Experiment gives S2 W1 (R3m) a volume of 17.74 Å³/atom (diffraction). According to CHGNet 0.3.0+D3(BJ) (machine-learned potential), hexagonal S2 W1 in #187 has a mean atomic volume of 18 Å³ per atom.
In experiments on SiO2 (P3121), the volume is 12.62 Å³/atom (diffraction). According to HSE06 hybrid DFT, beta-cristobalite SiO$_2$ in #122 has a mean atomic volume of 15 Å³ per atom.
As measured, C18H10Br2N2O4 (P21/c) has a volume of 11.16 Å³/atom (300 K, diffraction). At the DFT-LDA level, C18H10Br2N2O4 in P21/c shows a mean atomic volume of 10 Å³ per atom.
According to HSE06 hybrid DFT, tetragonal Co1 Cu1 O4 in #109 has a mean atomic volume of 9 Å³ per atom.
According to rVV10, rhombohedral Kr in #166 has a mean atomic volume of 42 Å³ per atom.
At the PET-OMat-S (machine-learned potential) level, trigonal Pt2 Si6 Ti1 in #164 shows a mean atomic volume of 16 Å³ per atom.
At the rVV10 level, trigonal Mo3 S1 Se7 W1 in #156 shows a mean atomic volume of 21 Å³ per atom.
At the r2SCAN meta-GGA level, ZrTaTi2V2Ru2 in P-4m2 shows a mean atomic volume of 16 Å³ per atom.
According to DFT-LDA, rhombohedral Au2 Sb2 Sn1 in #166 (+3% biaxial strain in the (0001) plane) has a mean atomic volume of 23 Å³ per atom.
Experimentally, Si (Ia-3) has a volume of 18.26 Å³/atom (diffraction). At the DFT-LDA level, cubic Si in #206 shows a mean atomic volume of 18 Å³ per atom.
At the DFT (PBEsol) level, orthorhombic Co3 Ir3 Ta1 W1 in #38 (at 10 GPa) shows a mean atomic volume of 13 Å³ per atom.
At the HSE06 hybrid DFT level, monoclinic Ag3 Br3 Cs2 I2 in #12 shows a mean atomic volume of 38 Å³ per atom.
According to rVV10, rhombohedral Pb1 Te2 Zn1 in #160 has a mean atomic volume of 36 Å³ per atom.
At the r2SCAN meta-GGA level, orthorhombic Al1 Ca2 Si3 Zn4 in #21 shows a mean atomic volume of 18 Å³ per atom.
At the DFT (PBEsol) level, tetragonal Co3 Nb2 Ni1 Si4 in #115 shows a mean atomic volume of 13 Å³ per atom.
At the DFT (PBEsol) level, SnS2 in Fd-3m shows a mean atomic volume of 23 Å³ per atom.